Simulation summary

Formula; Method; Volume [Å³ per atom]; expt.
scheelite hafnium germanate; DFT-LDA; 10.0; volume 10.34 Å³/atom (diffraction)